Simulation summary

compound  space group  system  method  calculated direct band gap [eV]  experiment
PoTeSe4  #10  sheared by +5.4% between the [100] and [010] axes  BEEF-vdW  0.492  -
Cd5SeTe4  R3m  -  LDA  0.175  Cd5SeTe4 (alloy, F-43m): band gap = 1.43 eV (photoluminescence)
ZnCd2BeSe4  #160  in the BeCd2ZnS4 lattice  HSE06  2.226  -
tantalum pentoxide  #59  under uniaxial strain of -3% in the [010] direction  r²SCAN+rVV10  3.616  unstrained Ta2O5 (Amm2): band gap = 4.0 eV (powder, diffuse reflectance)